DFT results

Compound & Space group & System & experiment & Functional & ΔH$_f$ [eV per atom] \\
\hline
rhombohedral lanthanum ferrite & - & - & LaFeO3 (Pnma): formation enthalpy = -1374 kJ/mol (298 K) & r²SCAN+U & -2.84 \\
tetragonal CrTeBr & I4$_1$md, No. 109 & - & - & r²SCAN+rVV10 & -0.73 \\
monoclinic GeSbAsSe$_5$ & C2, No. 5 & - & - & r²SCAN+rVV10 & -0.23 \\
monoclinic Sr$_8$Ru$_4$WTeO$_{24}$ & P2/m, No. 10 & - & - & r2SCAN & -2.24 \\
AlTiNS2 & Pm & - & - & r²SCAN+rVV10 & -1.50 \\
GaMo3N5 & P1 & - & - & r2SCAN & -0.50 \\
tetragonal Gd$_3$O$_4$ & I4/mmm, No. 139 & - & - & r2SCAN & -3.27 \\
CoMnFeCrN4 & P4/nmm & - & - & r2SCAN & -0.27 \\
In2RuO6 & P212121 & - & - & r2SCAN & -1.37 \\
rhombohedral Ti$_2$FeN & R$\bar{3}$m, No. 166 & - & - & r2SCAN & -0.95 \\
monoclinic NaCa$_5$Ni$_4$O$_{12}$ & C2, No. 5 & - & - & r²SCAN+U & -2.08 \\
tetragonal V$_5$MnNi$_2$ & P$\bar{4}$m2, No. 115 & - & - & r2SCAN & -0.17 \\
orthorhombic NbNi$_2$As$_3$ & Pmmn, No. 59 & - & - & r²SCAN+rVV10 & -0.45 \\
trigonal MgCuZn$_3$ & P3$_1$, No. 144 & - & - & r2SCAN & -0.15 \\
tetragonal Ni$_4$Pd$_4$Cu & I4/mmm, No. 139 & - & - & PBEsol & 0.00 \\
monoclinic Ga$_3$SbAs$_2$ & C2, No. 5 & - & - & r²SCAN+rVV10 & -0.34 \\
K13Cu15Te14 & P3 & - & - & optB86b-vdW & -0.54 \\
monoclinic MoMn$_3$As$_3$ & C2/m, No. 12 & - & - & r²SCAN+rVV10 & -0.36 \\
tetragonal Pb$_5$Ti$_6$SnO$_{18}$ & P4mm, No. 99 & - & - & r²SCAN+rVV10 & -2.59 \\
monoclinic TiSn$_3$Sb$_5$ & Pm, No. 6 & - & - & r²SCAN+rVV10 & -0.12 \\
monoclinic Mg$_3$Au$_2$Al$_5$ & C2/m, No. 12 & - & - & r2SCAN & -0.31 \\
hexagonal La$_2$Mn$_3$Ni$_4$Ga$_3$ & P6/mmm, No. 191 & - & - & r2SCAN & -0.37 \\
monoclinic Ba$_3$Fe$_2$O$_8$ & C2/m, No. 12 & - & - & r2SCAN & -2.20 \\
monoclinic Au$_2$IrWSe$_6$ & Pm, No. 6 & - & - & r²SCAN+rVV10 & -0.24 \\
Cu3Si3B2 & P-1 & - & - & r2SCAN & 0.07 \\
hexagonal Ti$_3$CrAl$_2$N$_2$ & P6$_3$/mmc, No. 194 & - & - & r2SCAN & -1.08 \\
rhombohedral HfSi$_2$N$_4$ & R$\bar{3}$, No. 148 & - & - & r2SCAN & -1.39 \\
triclinic K$_8$Sr$_2$W$_4$ReO$_{20}$(AsO$_4$) & P1, No. 1 & - & - & HSE06 & -2.19 \\
VMoN2 & P63/mmc & no spin & - & r2SCAN & -0.93 \\
CuMgFeO3 & Pbca & - & - & r²SCAN+U & -1.85 \\
orthorhombic Zn$_2$Ti$_2$O$_5$ & Pmn2$_1$, No. 31 & - & - & r²SCAN+U & -2.50 \\
ScTa3N6 & F-43m & - & - & r2SCAN & -1.17 \\